First-principles data

| Compound | Symmetry | System | Functional | Result | experimental value |
|---|---|---|---|---|---|
| Si2CGe | P3m1 | - | revPBE | density of electronic states g(E) within roughly 0.2 eV on either side of the Fermi level 0.204 states/eV per atom | - |
| CuPt-ordered GaP0.5As0.5 | - | uniaxially strained by +1.5% along [11-20] | GGA-PBEsol | theoretical bandgap energy 0.77 eV | unstrained GaP0.5As0.5 (alloy, F-43m): band gap 2.0 eV (300 K) |
| defect chalcopyrite HgIn2Se4 | - | - | GGA-PBE | harmonic mean of the directional hole effective masses 0.195 m_e | - |
| GeSSe | P3m1 | - | rVV10 | single-crystal elastic constant C44 8.51 GPa | - |